First-principles data

Within GGA-PBEsol, BaAs2O6 [C2/c] (+1.5% uniaxial strain along [001]) is found to have a cell volume per atom of 14.2 A^3/atom.

SnC6Si [Amm2, #38] (uniaxial strain ∥ [010]: -2%) was studied in rev-vdW-DF2, where its cell volume per atom equals 15.6 A^3/atom.

yuanjiangite (AuSn) (biaxially strained by -2% in the (0001) plane) was studied in AM05, where its cell volume per atom equals 22.3 A^3/atom. Measurements on unstrained AuSn (P63/mmc) find a volume of 22.35 Å³/atom (diffraction).

the beryllium mercury zinc telluride BeHgZn3Te5 [Imm2, #44] was studied in r²SCAN, where its cell volume per atom equals 28.6 A^3/atom.

Within GGA-PBEsol, Y4Hf3Ti3O18 [Cm] is found to have a cell volume per atom of 12.8 A^3/atom.

Within GFN1-xTB (tight binding), WMo2S2Se4 [Cm] (-2.4% biaxial strain in the (001) plane) (remark: doubtful: it relaxed to a cell whose proportions differ from the given one's by over 8%) is found to have a cell volume per atom of 18.1 A^3/atom.

BaNiO3 [P63mc] (+1.5% biaxial strain in the (0001) plane) was studied in BEEF-vdW, where its cell volume per atom equals 14.2 A^3/atom. In experiments on unstrained BaNiO3 (P63mc), the volume is 13.20 Å³/atom (diffraction).

Within mBEEF, Ba2FeTaO6 [P4/mmm] (remark: not the ground state) is found to have a cell volume per atom of 13.6 A^3/atom.

wadsleyite (Mg2SiO4) was studied in CHGNet 0.3.0+D3(BJ) (machine-learned potential), where its cell volume per atom equals 9.7 A^3/atom. As measured, it has a volume of 9.61 Å³/atom (diffraction).

Within r2SCAN+D3(BJ), CdI2-type ZrTe2 is found to have a cell volume per atom of 30.7 A^3/atom.

Within r²SCAN, Zr2V2CN3 [Cmmm, #65] is found to have a cell volume per atom of 10.8 A^3/atom.

Within r²SCAN, the yttrium palladium germanide Y2PdGe [P2_1/m, #11] is found to have a cell volume per atom of 23.0 A^3/atom.

La2PbI2 [R-3m] (+1% biaxial strain in the (001) plane) was studied in HSE06+D3, where its cell volume per atom equals 41.4 A^3/atom.

Within DFT-LDA, the tantalum chromium aluminum carbide Ta3CrAl2C2 [P3m1, #156] is found to have a cell volume per atom of 13.2 A^3/atom.

the Ta-Pd compound TaPd8 [I4/mmm, #139] was studied in MS-B86bl, where its cell volume per atom equals 14.9 A^3/atom.

Within MACE-MPA-0 (machine-learned potential), Pb4CaO5 [I4/m] is found to have a cell volume per atom of 19.2 A^3/atom.

the Hf-Mn-Co compound Hf2MnCo3 [R-3m, #166] (biaxially strained by -0.5% in the (0001) plane) was studied in PET-OMat-S (machine-learned potential), where its cell volume per atom equals 13.6 A^3/atom.

Within vdW-DF3-opt1, Ba3BiO [Pm-3m] (+1% biaxial strain in the (111) plane) is found to have a cell volume per atom of 31.8 A^3/atom.

Within HSE, wurtzite InP [P6_3mc, #186] is found to have a cell volume per atom of 25.6 A^3/atom. Measurements on InP (F-43m) find a volume of 25.41 Å³/atom (diffraction).

the Ti-Ni-In-Ga compound Ti2Ni4InGa [P4/mmm, #123] was studied in HSEsol (remark: doubtful: it relaxed to a cell whose proportions differ from the given one's by over 8%), where its cell volume per atom equals 13.0 A^3/atom.

the Sr-Cu compound SrCu [P6_3/mmc, #194] was studied in vdW-DF-cx, where its cell volume per atom equals 29.2 A^3/atom.

the gold tin antimonide Au2SnSb2 [R-3m, #166] was studied in HSE, where its cell volume per atom equals 24.0 A^3/atom.

SiH4 [I-43m] (at 1 GPa) was studied in DFT-LDA, where its cell volume per atom equals 9.8 A^3/atom.

the tungsten carbide WC [P6_3/mmc, #194] was studied in GGA-PBEsol, where its cell volume per atom equals 10.4 A^3/atom. Experiment gives WC (P-6m2) a volume of 10.38 Å³/atom (300 K, diffraction).